Computed values

With r2SCAN, we obtain for Ba4CdSn11O16 in Pm an electron mass in the lightest direction of 1.36 mₑ, an electron mass in the heaviest direction of 9.98 mₑ, an electrons' distance to the next band at their edge of 1.68 eV, an electrons' least distance to the next band, among the states near their edge of 1.26 eV, a distance from the electrons' edge to the other spin's of 0.00 eV and a hole mass in the lightest direction of 0.56 mₑ.
With r2SCAN, we obtain for a (201)-oriented Cu2MgLa2 surface in #127 a work function of 3.03 eV.
Calculations on a (100)-oriented Zr3MgN4 surface in #139 with r2SCAN (remark: on (100), C next to Zr, H to N and Zr) yield a barrier to splitting adsorbed CH4 in r2SCAN of 1.19 eV, a barrier to splitting gaseous CH4 in r2SCAN of 1.069 eV and a transition-state energy for splitting CH4 in r2SCAN of 1.07 eV.
With r2SCAN, we obtain for IrErP in #62 a mean surface energy of the equilibrium shape of 1.28 J/m², a flatness of the equilibrium shape of 1.138, an elongation of the equilibrium shape of 1.05, a sphericity of the equilibrium shape of 0.94 and a formation energy of a 5 nm particle of -1.106 eV per atom.
With r2SCAN, we obtain for Pt2LaSrP2 in #187 a bulk modulus of 104 GPa.
With r2SCAN+rVV10, we obtain for SnPd2Sr2 in #43 a magnetic moment of 0.00 μB/atom.
With r2SCAN+U, we obtain for Mo6TiFe2Rb2O24 in #2 a density of 3.74 g/cm³ and an energy above competing phases of 0 meV/atom.
Calculations on chalcopyrite SnMgAs2 with HSE06+D3 yield a volume of 26.4 Å³/atom.
As measured, Zn2V2O7 (C2/m) has a volume of 12.71 Å³/atom (diffraction). Calculations on Zn2V2O7 (zinc pyrovanadate) in #227 with r2SCAN yield a volume of 10.2 Å³/atom.
Calculations on FeMoO4 (iron(II) molybdate) in #2 with HSE06 yield a theoretical least direct gap of 1.92 eV and a theoretical band gap with spin-orbit coupling of 1.89 eV.
With r2SCAN+rVV10, we obtain for CsMo6Te7 in R-3 a shear modulus of 13 GPa and a Young's modulus of 34 GPa.
Calculations on HfTi2 in P6/mmm with revTPSS yield a density of 8.22 g/cm³ and a states at Fermi level of 0.87 per eV per atom.
With r2SCAN+D4, we obtain for Zr2PCl2 in #164 a bulk modulus of 35 GPa.
With r2SCAN, we obtain for Zn15Au2Tb2 in #166 a density of 9.32 g/cm³, an energy above competing phases of 2 meV/atom and a states at Fermi level of 0.31 per eV per atom.
Calculations on ScVB4 in P6/mmm with r2SCAN yield a theoretical band gap of 0.00 eV.
With r2SCAN, we obtain for the (311) surface of TiNbRe2 in Fm-3m a surface energy of 3.43 J/m2.